Computed values

MgSiO3 in C2/m, +1.5% biaxial strain in the (001) plane; rigid-ion Morse (force field); V/N 10.4 Å3/atom [expt.: unstrained MgSiO3 (Pbca): volume 10.39 Å³/atom (diffraction)]
PbCd₄Se₅ in Imm2, #44, +0.75% (010) biaxial strain; PET-OMAD-S (machine-learned potential); V/N 30.1 Å3/atom
CuSnZn₂O₄ in C2/m, #12; PBE; V/N 13.3 Å3/atom
NbAs in I4₁md, #109; r2SCAN; V/N 17.6 Å3/atom [expt.: volume 17.39 Å³/atom (diffraction)]
BaNi₂PAs in P4mm, #99, in the ferromagnetic phase; PBE; V/N 19.4 Å3/atom
Sc₃Al₂InN₆ in C2/m, #12, +3% (001) biaxial strain; PBEsol; V/N 11.0 Å3/atom
CuP₂SbSe₆ in P3̄1c, #163, -0.8% (112̄0) biaxial strain; PBE+D3(BJ); V/N 23.1 Å3/atom
AuCu₅Sn₆ in P3̄m1, #164; PET-OMat-S (machine-learned potential); V/N 20.1 Å3/atom
Co₃PdSi₄ in R3, #146, external pressure of 4 GPa; PBEsol; V/N 11.2 Å3/atom
Si2GeO6 in C2; rigid-ion Morse (force field); V/N 13.7 Å3/atom
InGa₃S₄ in P3m1, #156; PBE+D3(BJ); V/N 22.5 Å3/atom
BiSbS₃ in Cm, #8; LDA; V/N 23.3 Å3/atom